Calculated properties

hexagonal Nb4InC3 (niobium indium carbide) in P6_3/mmc, #194
functional: PBEsol
a: 3.137 angstrom
unit cell dimension c: 24.71 angstrom

zinc-blende SnGe
functional: PBE
electronic density of states near the Fermi level (within about 0.4 eV): 0.047 states/eV per atom

SnF2 in P41212, (001) surface, 10.6 Å film
functional: SevenNet-0 (machine-learned potential)
surface energy σ: 0.1 J m⁻²

rhombohedral Ga4TeSeS2 in R3m, #160, Vac_Se^{×}, supercell size: 32 atoms
functional: PBE+D3(BJ)
theoretical HOMO-LUMO gap: 0.000 eV

rhombohedral Mg2PCl in R3m, #160, Te_Cl, 1 of 7 replaced
functional: PBE+D3
remark: doubtful: the moment doesn't fit the electron count, so bands are partly filled on this k-mesh
cell spin magnetic moment: 0.556 μ_B
maximum site-projected spin moment: 0.074 μ_B

Mg5Zn3Se6Te2 in P1
functional: PET-OMat-S+D3(BJ) (machine-learned potential)
shear modulus (VRH average): 16.37 GPa
E_Hill: 44.19 GPa
maximum zone-centre vibrational frequency of the computational cell: 312.3 1/cm
enthalpy of mixing ΔH_mix from the Cm end members Zn4Se3Te and Mg4Se3Te: 0.588 meV atom⁻¹
ν (Hill average): 0.350
polycrystalline longitudinal sound velocity: 4.131 km s⁻¹

(111)-oriented NaTl-type LiZn surface in Fd-3m, #227, 10.7 Å thick film
functional: PBE+D3(BJ)
remark: doubtful: the k-mesh, or the interpolation on it, may be too coarse
electronic density of states near the Fermi level (within about 0.2 eV): 0.371 states/eV per atom

Bi3Sb3SeTe8 in P1
functional: PBE+D3(BJ)
a: 4.299 angstrom
cell length b: 10.29 angstrom
unit cell dimension c: 11.38 angstrom

trigonal NbVN2 (niobium vanadium nitride) in P3m1, #156
functional: WC
electronic density of states near the Fermi level (within about 0.2 eV): 0.562 states/eV per atom
mean Fermi speed: 2.653 10⁵ m/s

hexagonal NbMoSe4 (niobium molybdenum selenide) in P-6m2, #187, Sb_Se (next to 3 Mo), doped with 6.25% antimony
functional: rev-vdW-DF2
remark: doubtful
electronic density of states near the Fermi level (within about 0.4 eV): 0.468 states/eV per atom

SnSi2 in Imm2, (010) surface, 18.4 Å film, hydrogen-capped
functional: PBEsol
VBM depth below vacuum: 4.4 eV

rhombohedral BiInSe3 (bismuth indium selenide) in R3m, #160, atomically thin sheet, number of layers: 1
functional: PBEsol+D3(BJ)
remark: doubtful: it includes the strain energy of another functional's geometry
heat of formation: -0.3 eV per atom

Sb2InP3 in P-6m2, (11-20) surface, 9.3 Å film
functional: PBE
electronic density of states near the Fermi level (within about 0.2 eV): 0.204 states/eV per atom

γ-GaSe in R3m, #160, P_Se (site 1 of 2), +2% biaxial strain in the (0001) plane, 1/14 doping
functional: MACE-MPA-0+D3(BJ) (machine-learned potential)
substitution energy: 1.1 eV

(100)-oriented tetragonal In3As2Sb surface in I-4m2, #119, 4.4 Å thick film
functional: r2SCAN
electron affinity (EA): 3.7 eV

Zr3TiSe8 (zirconium titanium selenide), atomically thin sheet
functional: PBEsol
average nearest-neighbour interatomic distance: 2.608 angstrom
thickness excluding van der Waals radii: 3.227 angstrom
a: 7.347 angstrom
mean nearest-neighbour (NN) distance of titanium for a coordination number of 6: 2.568 angstrom
mean nearest-neighbour (NN) distance of zirconium for a coordination number of 6: 2.665 angstrom

orthorhombic HfTi2SnO8 (hafnium titanium tin oxide) in Imm2, #44
functional: MACE-MPA-0+D3(BJ) (machine-learned potential)
heat of formation: -3.0 eV per atom

TiSe2 (titanium selenide), Vac_Se^{×} in a sheet, supercell size: 36 atoms
functional: PBEsol
vacuum work function: 5.2 eV

orthorhombic Zn4S3Te in Amm2, #38
functional: Stillinger-Weber (force field)
volume: 22 Å³ per atom

(11-20)-oriented rhombohedral LiGeSi surface in R3m, #160, 7.7 Å thick film
functional: PBE
average nearest-neighbour interatomic distance: 2.469 angstrom
z_max − z_min of the slab's atomic positions: 6.513 angstrom
minimum nearest-neighbour distance: 2.381 angstrom

TaW3Si8 in Fmmm, Ga substituting for Si (next to 5 Si and 5 W), 1 in 16
functional: r2SCAN
electronic density of states near the Fermi level (within about 0.4 eV): 0.237 states/eV per atom

orthorhombic SnSi3Ge4 in Amm2, #38
functional: GFN1-xTB (tight binding)
volume: 24 Å³ per atom

(10-10)-oriented hcp Y surface, 12.5 Å thick film
functional: PBEsol
electronic density of states near the Fermi level (within about 0.2 eV): 1.877 states/eV per atom

Ti2Mo5 in C2/m, (100) surface, 9.8 Å film
functional: PBE
electronic density of states near the Fermi level (within about 0.2 eV): 0.934 states/eV per atom

Cu3Ni3Se5S in P3m1
functional: PBEsol
heat of formation: -0.2 eV per atom

trigonal Ti3CN2 in P-3m1, #164
functional: PBE
heat of formation: -1.5 eV per atom

α-NaS
functional: PET-OMAD-S (machine-learned potential)
volume: 22 Å³ per atom
experiment: NaS (R-3m): volume 26.23 Å³/atom (diffraction)

monoclinic InGaAl2N4 (indium gallium aluminum nitride) in Cm, #8
functional: PBE0@PBE
theoretical Eg (direct): 3.724 eV

(110)-oriented orthorhombic ZrGeTe4 surface in Cmc2_1, #36, 11.5 Å thick film
functional: LDA
electron affinity (EA): 4.5 eV

(11-20)-oriented trigonal Al2PSb surface in P3m1, #156, 10.2 Å thick film
functional: HSE06@PBE
VBM depth below vacuum: 5.2 eV

L10 NiFe in P4/mmm, (110) surface, 3.5 Å film
functional: LDA
net magnetization: 1.8 μ_B/atom

monoclinic HfTiSe2Te2 in Pm, #6, atomically thin sheet, number of layers: 1
functional: LDA
remark: doubtful: it includes the strain energy of another functional's geometry
heat of formation: -0.9 eV per atom